First-principles data

* NH6AsO4 (I-42d): RPBE ΔHf -0.8 eV/atom; vs experimental value: formation enthalpy = -1052 kJ/mol, or -0.9086 eV/atom (298 K)
* zinc-blende BeSe: vdW-DF2 ΔHf -0.9 eV/atom
* Mg₄₈Si₃₄O₈₅(OH)₆₂ (Pm): LDA ΔHf -2.6 eV/atom; vs experimental value: formation enthalpy = -2.5267 eV/atom (antigorite, 298 K, natural sample A, slight iron content, drop solution calorimetry)
* chalcopyrite CuInSe₂ (I4̄2d): r2SCAN+rVV10 ΔHf -0.5 eV/atom; vs experimental value: formation enthalpy = -200 kJ/mol
* marcasite-type OsP₂ (Pnnm): BEEF-vdW ΔHf -0.5 eV/atom; vs experimental value: formation enthalpy = -31.5 kcal/mol (298 K)
* CoP₂ (P2₁/c): AM05 ΔHf -0.7 eV/atom
* tetragonal WSi₂ (I4/mmm): rVV10 ΔHf -0.2 eV/atom; vs experimental value: formation enthalpy = -22.168 kcal/mol (298 K)
* Li₂In₂GeS₆ (Cc): r2SCAN ΔHf -0.9 eV/atom
* TlBiTe2 (R-3m): r2SCAN ΔHf -0.4 eV/atom
* mcconnellite (CuCrO₂): r2SCAN+D4 ΔHf -1.8 eV/atom; vs experimental value: formation enthalpy = -670.8 kJ/mol, or -1.738 eV/atom (delafossite 3R, powder, 298 K, third-law analysis of literature emf data with measured heat capacity)
* beryllonite (NaBePO₄): PBE+D3 ΔHf -2.5 eV/atom
* HoAu3 (Pmmn): optB86b-vdW ΔHf -0.8 eV/atom
* Heusler Pd₂ZrAl (Fm3̄m): r2SCANh ΔHf -0.9 eV/atom
* scheelite-type BaWO₄ (I4₁/a): HSE06 ΔHf -2.7 eV/atom; vs experimental value: formation enthalpy = -407.7 kcal/mol (298 K)
* Tl₃AsS₄ (Pnma): vdW-DF-cx ΔHf -0.3 eV/atom
* Rh2S3 (Pbcn): HSE06 ΔHf -0.7 eV/atom; vs experimental value: formation enthalpy = -262.8 kJ/mol, or -0.5447 eV/atom (298 K)
* Pd2HfIn (Fm-3m): MACE-MPA-0 (a learned potential that was trained on PBE), at its own relaxed structure and not DFT's ΔHf -0.7 eV/atom
* 1T-VSe₂ (P3̄m1): rVV10 ΔHf -0.6 eV/atom
* ScCo₂ (Fd3̄m): AM05 ΔHf -0.4 eV/atom; vs experimental value: formation enthalpy = -97.5 kJ/mol (give or take 0.022, by direct synthesis calorimetry)
* Sm2Mn3Sb4S12 (C2/m): SCAN ΔHf -1.0 eV/atom
* ZnAs (Pbca): vdW-DF2 ΔHf -0.2 eV/atom
* rhombohedral Bi₂Te₃: rVV10 ΔHf -0.2 eV/atom; vs experimental value: formation enthalpy = -77.4 kJ/mol (298 K)
* Cd3As2 (I41/acd): PET-OMATPES (a learned potential that was trained on r2SCAN), at its own relaxed structure and not DFT's ΔHf -0.2 eV/atom; vs experimental value: formation enthalpy = -42 kJ/mol (give or take 0.017, by solution calorimetry)
* zinc-blende InP: PET-MAD (a learned potential that was trained on r2SCAN), at its own relaxed structure and not DFT's ΔHf -0.4 eV/atom; vs experimental value: formation enthalpy = -88.7 kJ/mol, or -0.46 eV/atom (298 K)